Computed values

Experiment gives unstrained La2ZnTiO6 (P21/c) a volume of 12.33 Å³/atom (diffraction). We ran CHGNet 0.3.0 (machine-learned potential) on La2ZnTiO6 (lanthanum zinc titanate) (space group #148) ((0001) biaxial strain, ε = -1%) and found that its volume is 12.5 Å³ per atom. We ran MACE-MPA-0 (machine-learned potential) on VNiSi (vanadium nickel silicide) (space group #216) and found that its formation energy is -0.33 eV per atom. When La2AuCuSe4 (lanthanum gold copper selenide) (space group #28) ((001) biaxial strain, ε = -3.6%) is calculated with GGA-PBEsol (remark: doubtful: differences from other cells or methods may come from unequal k-meshes, smearings or other settings), the hole mass (harmonic mean over directions) is 0.721 m_e. When SnGe3SSe3 (space group #6) (under uniaxial strain of +3.6% in the [010] direction) is calculated with GW (G0W0 from PBE), the theoretical band gap is 1.04 eV. When SbB7P8 (space group P-6m2) is calculated with DFT-LDA, the density of states within about 0.4 eV of the Fermi level is 0.202 states/eV per atom. We ran r²SCAN+D3(BJ) on 3R-MoSSe (space group #160) and found that its formation energy is -0.90 eV per atom. We ran GGA-PBEsol on MgHfTa2O8 (magnesium hafnium tantalum oxide) (space group #3) and found that its mean distance from the Hf site to its 6 nearest neighbours is 2.080 Å. When Pb2HfTiO6 (space group Amm2) is calculated with HSE, the theoretical smallest direct gap is 3.564 eV. Experiment gives SrS (Fm-3m) a bulk modulus of 58 GPa. We ran r²SCAN on NaCl-type strontium monosulfide and found that its bulk modulus is 52 GPa. When ZrPb2GeN4 (space group #8) ((100) biaxial strain, ε = -1%) is calculated with GGA-PBEsol, the longest distance from N to its first shell of neighbours is 2.314 Å and the strain normal to the (100) plane is 0.956 %. In experiments on unstrained GaInO3 (β-Ga2O3 type, C2/m), the band gap is 3.3 eV (approximate). When GaInO3 II (under uniaxial strain of -1.5% in the [0001] direction) is calculated with PBE0@PBE, the theoretical smallest direct gap is 4.150 eV. When InGaAlN3 (indium gallium aluminum nitride) (space group #44) is calculated with HSE06@PBE, the theoretical band gap is 2.22 eV. In experiments on PtTe (P63/mmc), the volume is 19.93 Å³/atom (diffraction). We ran PBE+D3(BJ) on PtTe (space group Fm-3m) and found that its volume is 20.9 Å³ per atom. When Y2ScGaN4 (yttrium scandium gallium nitride) (space group #160) is calculated with GGA-PBEsol, the volume is 12.3 Å³ per atom. When a two-dimensional crystal of WSTe (in-plane strain: -0.5%, biaxial) is calculated with PET-MAD-S 1.6+D3(BJ) (machine-learned potential), the lowest optical phonon at the zone centre (negative if imaginary) is 151.1 cm⁻¹. Experiment gives unstrained SiO2 (P42/mnm) an optical gap of 8.75 eV (single crystal, 290 K, optical absorption threshold). We ran PBE+D3(BJ) on high quartz (silicon(IV) oxide) ((11-20) biaxial strain, ε = +2%) and found that its theoretical smallest direct gap is 5.673 eV. When CSi3 (space group #156) (under uniaxial strain of +1% in the [0001] direction) is calculated with Tersoff (force field), the lowest optical phonon at the zone centre (negative if imaginary) is 202.4 cm⁻¹. We ran SCAN on Au6SbAsO8 (space group #195) and found that its volume is 14.5 Å³ per atom. When HfWAlC (hafnium tungsten aluminum carbide) (space group #187) (external pressure of 4 GPa) is calculated with GGA-PBEsol, the lattice constant a is 3.085 Å, the lattice constant c is 13.74 Å, the density is 11.77 g/cm³, the mean distance to the nearest neighbour is 2.321 Å, the shortest distance from Al to its first shell of neighbours is 2.755 Å and the longest distance from Al to its first shell of neighbours is 3.085 Å. We ran DFT-LDA on SnHf3O8 (space group P3m1) (+1.5% biaxial strain in the (0001) plane) (remark: doubtful) and found that its hole mass (harmonic mean over directions) is 1.701 m_e. We ran r²SCAN on PbHgS2 (lead mercury sulfide) (space group #140) and found that its formation energy is -0.31 eV per atom. When MnFe2CoNi8 (space group Pmm2) (-0.8% biaxial strain in the (010) plane) is calculated with GGA-PBEsol, the magnetic moment is 1.30 μB per atom. When TiV2NbSe8 (titanium vanadium niobium selenide) (space group #35) is calculated with LAK (remark: doubtful: it includes the strain energy of another functional's geometry), the formation energy is -0.69 eV per atom. We ran HSE06@PBE on NaO (disodium peroxide) (space group #189) and found that its theoretical smallest direct gap is 4.423 eV. We ran PW91 on MgPbSSe (space group #160) and found that its theoretical smallest direct gap is 2.142 eV. We ran HSE06@PBE on AlB2N3 (space group #38) (external pressure of 2 GPa) and found that its theoretical band gap is 3.66 eV. When MgCd2Zn3O6 (magnesium cadmium zinc oxide) (space group #156) is calculated with GGA-PBE (remark: doubtful: the gap is so narrow that the bands may be crossed or inverted), the theoretical band gap is 0.14 eV. Experiment gives unstrained LaB6 (Pm-3m) a volume of 10.26 Å³/atom (diffraction). We ran PET-OMat-S (machine-learned potential) on LaB6 (lanthanum hexaboride) (space group #221) (under uniaxial strain of -0.75% in the [001] direction) and found that its volume is 10.2 Å³ per atom. When rutile tin(IV) oxide ((001) biaxial strain, ε = -3%) is calculated with PW91, the energy relative to the unstrained cell is 18.37 meV/atom and the mean in-plane stress, positive in tension is -7.705 GPa. When W3HfGe2Si6 (space group #8) is calculated with GGA-PBE, the density of states within about 0.4 eV of the Fermi level is 0.249 states/eV per atom. We ran r²SCAN+D3(BJ)+SOC on beta-pyrochlore Os2CsO6 and found that its volume is 14.5 Å³ per atom. We ran GGA-PBE on simple cubic Ge (space group Pm-3m) and found that its density of states within about 0.4 eV of the Fermi level is 0.463 states/eV per atom and its highest zone-centre vibration of the computed cell is 135.1 cm⁻¹.